Calculated properties

compound	space group	system	method	theoretical band gap [eV]	measured
SbSe2	#12	ultrathin sheet, 2-layer-thick film	HSE06+D3	1.48	-
(110)-oriented HfZrMoZn surface	#99	thickness t = 9.5 Å	DFT-HSE06	0.00	-
CdS (cadmium sulfide)	#59	-	DFT-HSE06	2.17	CdS (hexagonal (wurtzite), P63mc): band gap 2.44 eV (powder, UV-Vis diffuse reflectance)
(010)-oriented Ti3Ir surface	#71	thickness t = 6.6 Å	DFT-HSE06	0.00	bulk Ti3Ir (A15, Pm-3n): band gap 0 eV (a metal, no gap)
(10-10)-oriented Ca2Mg3Ir surface	#194	thickness t = 5.1 Å	r2SCAN+D3(BJ)	0.00	-
(11-20)-oriented InAu2Sb surface	#187	thickness t = 4.3 Å	DFT-HSE06	0.00	-
ScAgSe2	#164	-	DFT-HSE06	1.54	-
Nb6Mo5Ge	#71	-	HSE03	0.00	-